Experimentally, unstrained MgSe (zinc blende, F-43m) has a band gap of 4.05 eV (300 K). DFT-LDA gives wurtzite MgSe in P6₃mc, no. 186 (-2.25% uniaxial strain along [1-100]) a computed energy band gap of 2.42 eV.
r2SCAN meta-GGA gives Sc₄PtPd₂Zn in R3̄m, no. 166 a computed energy band gap of 0.00 eV.
DFT (PBEsol) predicts that LaPdGaSi in Cmcm, no. 63 has a computed energy band gap of 0.00 eV.
sX-LDA gives Si₂CP₄ in Aea2, no. 41 (+1.8% shear strain between [010] and [100]) a computed energy band gap of 0.20 eV.
LAK gives AlB₄N₅ in I4̄m2, no. 119 (-1.5% biaxial strain in the (100) plane) a computed energy band gap of 4.28 eV.
As measured, unstrained MgSiO3 (enstatite, Pbca) has a band gap of 8.8 eV (300 K, normal-incidence specular reflectance). AK13 predicts that MgSiO₃ post-perovskite in Cmcm, no. 63 (-1.2% uniaxial strain along [100]) has a computed energy band gap of 6.68 eV.
DFT (PBEsol) predicts that Cr₃Te₂Se₂ in C2/m, no. 12 (spins alternating (010) planes) has a computed energy band gap of 0.00 eV.
r2SCAN meta-GGA gives In₂Se in C2/m, no. 12 (at 4 GPa) a computed energy band gap of 0.00 eV.
HSE06+D3 predicts that TlGaSSe in P3m1 (+2.25% uniaxial strain along [1-100]) has a computed energy band gap of 0.78 eV.
PBEsol+DMFT predicts that Nb₃MnO₆ in P6₃22, no. 182 has a computed energy band gap of 0.00 eV.
PBEsol+D3(BJ) gives ordered Ba₀.₅Sr₀.₅Al₂S₄ in C222, no. 21 (-2% biaxial strain in the (100) plane) a computed energy band gap of 3.77 eV.
In the lab, unstrained PtS2 (P-3m1) shows a band gap of 0.95 eV. HSE06+D3 gives 1T-PtS₂ in P3̄m1, no. 164 (+6.75% shear strain between [11-20] and [0001]) a computed energy band gap of 1.18 eV.
HSE06 hybrid DFT predicts that Sn₅PbSe₈ in C2/m, no. 12 has a computed energy band gap of 0.00 eV.
In experiments on unstrained Si3N4 (P31c), the optical gap is 5.6 eV (powder, diffuse reflectance edge). HSE06 hybrid DFT gives alpha-Si₃N₄ in P31c, no. 159 (+5.4% shear strain between [0001] and [11-20]) a computed energy band gap of 6.01 eV.
DFT-LDA gives beta1-Cu₃Al in Fm3̄m, no. 225 (+0.75% biaxial strain in the (110) plane) a computed energy band gap of 0.00 eV.
HSE06 hybrid DFT gives Ga₅AlAs₄Sb₂ in P3m1, no. 156 (-2.4% biaxial strain in the (0001) plane) a computed energy band gap of 0.55 eV.
HSE03 gives WVTe₄ in Cm, no. 8 a computed energy band gap of 0.00 eV.
DFT (PBEsol) gives AuInSb in I4mm a computed energy band gap of 0.00 eV.
rVV10 predicts that ordered MoVS₁.₅Te₂.₅ in P3m1, no. 156 has a computed energy band gap of 0.00 eV.
revPBE0 predicts that Tl₂CdPbS₄ in P4/nbm, no. 125 has a computed energy band gap of 1.41 eV.
PBE0 predicts that O1-NiO₂ (started as C2/m) has a computed energy band gap of 3.01 eV.
r2SCAN meta-GGA predicts that RhCuO₃ in C2/m, no. 12 (on the lattice of CoCuO3) has a computed energy band gap of 0.00 eV.
HSE06 hybrid DFT predicts that Cu₂SiSe₃ in P2₁/c, no. 14 has a computed energy band gap of 1.96 eV.
HISS predicts that Mg₃NbIr₄ in I4₁/amd, no. 141 has a computed energy band gap of 0.00 eV.
evGW0@PBEsol predicts that a nanosheet of In₂Si₂P₃Br₃ has a computed energy band gap of 3.11 eV.
PBE0-1/3 predicts that Pb₅CdTe₆ in P3̄m1, no. 164 (at 2 GPa) has a computed energy band gap of 1.71 eV.
DSH gives Rb₂NbO₃F in I4mm, no. 107 a computed energy band gap of 4.52 eV.
r2SCAN meta-GGA predicts that Ta₇In in Cmmm, no. 65 (at 9 GPa) has a computed energy band gap of 0.00 eV.
HSE06 hybrid DFT gives CoSc2O in R-3m a computed energy band gap of 0.00 eV.
sX-LDA predicts that ordered LiMg₀.₅Cd₀.₅As in P4̄m2, no. 115 has a computed energy band gap of 1.28 eV.
HSE06+D3(BJ) gives C10H22 in P-1 a computed energy band gap of 8.06 eV.
DFT-LDA predicts that a nanosheet of ScAlCl₆ has a computed energy band gap of 3.67 eV.